Crystal; Symmetry; System; Theory; Remark; Result; measured
BaSr2MgAg2; I4mm; -; AM05; doubtful: it includes the strain energy of another functional's geometry; mixing enthalpy with respect to P4/mmm Ba3MgAg2 and P4/mmm Sr3MgAg2 2.665 meV per atom; -
In4GaN5; I-4; -; PET-MAD-S 1.6 (machine-learned potential); -; "Hill-averaged shear modulus GH 62.44 GPa; polycrystalline Young's modulus (Hill) 164.0 GPa; second-order elastic constant C11 213.3 GPa; second-order elastic constant C12 101.8 GPa; second-order elastic constant C13 124.8 GPa; second-order elastic constant C33 190.9 GPa"; -
magnesium scandium carbide Mg2Sc6C; Fm-3m, no. 225; -; DFT (LDA); -; E_f -0.20 eV atom⁻¹; -
ScSn intermetallic; Cmcm, no. 63; -; DFT-PBEsol; -; "average DOS within approximately ±0.2 eV of the Fermi level 0.590 states/eV per atom; average band velocity magnitude at EF 4.253 10⁵ m/s; directionally averaged bare plasma frequency 3.635 eV; orientationally averaged ρλ figure of merit 16.85 10⁻¹⁶ Ω m²"; -
indium gallium selenide In3GaSe4; Cmcm, no. 63; -; hybrid DFT (HSE06); -; calculated lowest direct band-gap energy E_dir 1.008 eV; -
ScAs3Se6; R3m, no. 160; -; rVV10; without LO-TO splitting; highest-frequency Γ mode without LO–TO splitting 272 cm^-1; -
Zn3PtSn8; Pm-3m; -; DFT (r2SCAN); -; wavenumber of the lowest-lying optical phonon at the Brillouin zone centre (negative if imaginary) 55.33 cm^-1; -
GaAl3BAs5; R3m, no. 160; -; DFT (r2SCAN); -; hole conductivity effective mass (directional harmonic mean) 0.180 mₑ; -
WTiSiGe3; Amm2; -; PET-OMat-S (machine-learned potential); without LO-TO splitting; highest-frequency Γ mode without LO–TO splitting 276 cm^-1; -
Heusler MgPd2Sb; -; -; hybrid DFT (HSE06); -; "average DOS within approximately ±0.2 eV of the Fermi level 0.239 states/eV per atom; average band velocity magnitude at EF 10.86 10⁵ m/s"; -
lead oxide PbO2; Fm-3m, no. 225; -; DFT-PBEsol; -; average volume per atom 12.6 Å³/atom; PbO2 (P42/mnm): volume = 13.87 Å³/atom (diffraction)
MgPt5 intermetallic; Cmmm, no. 65; -0.75% strain applied along the [100] axis; BLYP; -; average DOS within approximately ±0.2 eV of the Fermi level 0.832 states/eV per atom; -
tantalum vanadium germanide TaV2Ge6; C222, no. 21; -; vdW-DF3-opt1; -; E_f -0.21 eV atom⁻¹; -
SrPd2SiP; I4mm, no. 107; lattice parameters set to SrPd2GeP values; DFT-PBEsol; -; average DOS within approximately ±0.2 eV of the Fermi level 0.452 states/eV per atom; -
lithium magnesium aluminum oxide LiMg2AlO4; I-42m, no. 121; -; DFT (r2SCAN); -; "wavenumber of the lowest-lying optical phonon at the Brillouin zone centre (negative if imaginary) 274.7 cm^-1; ε∞ (isotropic average) 2.740; static refractive index n(0) averaged over directions 1.655; signed birefringence (nε − nω) 0.014"; -
iron palladium carbide Fe3PdC; Pm-3m, no. 221; -; optB86b-vdW+SOC; -; net magnetization 1.42 Bohr magnetons per atom; -